BeAu2F4 (space group I-42m, no. 121)
functional: hybrid DFT (HSE06)
calculated E_gap: 0.9 eV

HfTiZr2Co2Si6 (space group Cm, no. 8)
functional: DFT (r2SCAN)
density of electronic states g(E) within roughly 0.4 eV on either side of the Fermi level: 0.682 states/eV per atom

MgZr4N5 (space group Immm, no. 71), +3% biaxial strain parallel to (001)
functional: DFT (r2SCAN)
cell parameter a: 3.325 angstrom
b lattice parameter: 4.670 angstrom
lattice constant c: 15.84 angstrom
ρ: 6.202 g cm⁻³
mean distance to the closest neighbouring atom: 2.292 angstrom
shortest Mg–neighbor distance in the first coordination shell: 2.296 angstrom

calcium metaniobate (space group C2/m, no. 12)
functional: DFT-PBEsol
min. optical phonon freq. at Γ (imag. as negative): 140.5 cm^-1
mean electronic dielectric constant ε∞: 4.292
n_avg (long-wavelength limit, mean over directions): 2.072
expt.: CaNb2O6 (Pbcn): refractive index = 2.07 (along a, alpha index)

Fe5Sn (space group P4/mmm, no. 123)
functional: DFT (r2SCAN)
mean atomic volume: 13 Å3/atom

UCu2P2 (space group P-3m1, no. 164), +0.75% biaxial strain parallel to (10-10)
functional: DFT-PBEsol
spin polarisation near the Fermi level: 99.18 %
mean biaxial stress (tension positive): 1.812 GPa

titanium(II) oxide (space group F-43m, no. 216)
functional: DFT (r2SCAN)
ρ: 4.302 g cm⁻³
mean distance to the closest neighbouring atom: 2.001 angstrom
cell parameter a: 4.620 angstrom
minimum pair distance r_min around Ti sites: 2.001 angstrom
expt.: TiO (cubic NaCl type, Fm-3m): density = 4.88 g/cm³

SrAuZn2Ga (space group I4mm)
functional: DFT-PBEsol
min. optical phonon freq. at Γ (imag. as negative): 52.73 cm^-1